Calculated properties

When thortveitite-type V$_{2}$Cd$_{2}$O$_{7}$ is calculated with PET-MAD-S 1.6 (machine-learned potential), the volume is 14 Å³ per atom. Experimentally, V2Cd2O7 (P-1) has a volume of 12.79 Å³/atom (296 K, diffraction).
When SnSeS (space group Imma) is calculated with PET-OMat-S (machine-learned potential), the volume is 26 Å³ per atom.